First-principles data

monoclinic Cd<sub>3</sub>Se<sub>2</sub>S (Cc, no. 9) by PET-OMAD-S+D3(BJ) (machine-learned potential) -> volume 26.1 Å³ per atom
tetragonal Hf<sub>2</sub>VRh (110) surface (P4/mmm, no. 123), 6.8 Å film by CHGNet 0.3.0 (machine-learned potential) -> surface energy 1.25 J/m²
monoclinic Ta<sub>6</sub>C<sub>5</sub>Si (100) surface (C2/m, no. 12), 4.9 Å film by PET-OMAD-S (machine-learned potential) -> surface energy 3.67 J/m²
orthorhombic ZrTiSi<sub>2</sub> (010) surface (Pmn2<sub>1</sub>, no. 31), 20.3 Å film by PW91 -> density of states within about 0.2 eV of the Fermi level 0.492 states/eV per atom
trigonal InGa<sub>2</sub>As<sub>3</sub> (11-20) surface (P3m1, no. 156), 4.2 Å film by PBE -> surface energy 0.39 J/m²
NbSb2 (C2/m), (010) surface, 7.2 Å film by WC -> density of states within about 0.2 eV of the Fermi level 0.623 states/eV per atom
rhombohedral Sr<sub>2</sub>OS (11-20) surface (R-3m, no. 166), 7.9 Å film by HSE06@PBE -> calculated smallest direct gap 3.186 eV
Li (Fm-3m), (001) surface, 10.8 Å film by MEAM (force field) -> surface energy 0.41 J/m²
rhombohedral Zr<sub>2</sub>Ti<sub>3</sub>N<sub>5</sub> (R-3m, no. 166), neutral interstitial hydrogen atom, 40-atom cell by PBEsol -> largest shift of a host atom 0.114 Å
orthorhombic TaTiSi<sub>2</sub> (100) surface (Cmmm, no. 65), 10.7 Å film by PBE -> work function 4.09 eV
Pt<sub>2</sub>Ni<sub>3</sub>, thin (100)-oriented layer, about 8 Å thick ({211} on the underlying cubic axes), with Mn for the outermost Pt by optB88-vdW -> magnetic moment 1.25 μB per atom
rhombohedral Co<sub>3</sub>Ni<sub>2</sub>Si<sub>10</sub> (R-3m, no. 166), substitutional gold on the nickel site, 25% Au by LDA -> density of states within about 0.4 eV of the Fermi level 0.264 states/eV per atom
rutile SnO<sub>2</sub> (P4<sub>2</sub>/mnm, no. 136), substitutional chlorine on the oxygen site, 1 in 32 by MACE-MPA-0+D3(BJ) (machine-learned potential) -> substitution energy 3.03 eV
InGaAl5PAs6 (Cm) by PBEsol -> hole mass (harmonic mean over directions) 0.202 m_e
orthorhombic Ti<sub>8</sub>CN<sub>3</sub> (100) surface (Cmmm, no. 65), 10.4 Å film by r2SCAN -> density of states within about 0.2 eV of the Fermi level 0.789 states/eV per atom
cubic DyNiSb (F-43m, no. 216) by PBEsol -> magnetic moment 1.65 μB per atom
cubic MgTe (110) surface (Fm-3m, no. 225), 12.5 Å film by PBEsol -> electron affinity 4.21 eV
rhombohedral RbO<sub>3</sub>Br (R3m, no. 160) by PBEsol+D3(BJ) -> calculated band gap 3.49 eV
hcp Sc (P63/mmc) by r2SCAN+rVV10 -> density of states within about 0.2 eV of the Fermi level 1.900 states/eV per atom, mean Fermi velocity 2.378 10⁵ m/s
Na<sub>2</sub>SO<sub>4</sub>-V by LDA -> lattice constant a 5.768 Å, lattice constant b 9.563 Å, lattice constant c 12.10 Å, density 2.826 g/cm³, mean distance to the nearest neighbour 1.711 Å, mean distance from S to its 4 nearest neighbours 1.484 Å; vs experiment: a = 5.868, b = 9.829, c = 12.302 Å (diffraction, on the paper's own axes), density = 2.664 g/cm³ (given as specific gravity)
2H-CuGaO<sub>2</sub> (P6<sub>3</sub>/mmc, no. 194) by PBE+D3(BJ) (remark: doubtful: it includes the strain energy of another functional's geometry) -> formation energy -1.29 eV per atom
B6C3SeS2, sheet by LDA -> electron effective mass 0.48 electron masses
tetragonal Ba<sub>4</sub>Zr<sub>2</sub>HfPbO<sub>12</sub> (I4/mmm, no. 139) by mBJ -> electron effective mass 0.63 electron masses
ferroelectric orthorhombic HfO<sub>2</sub> (100) surface, 5.3 Å film by revPBE (remark: doubtful: it includes the strain energy of another functional's geometry) -> surface energy 0.97 J/m²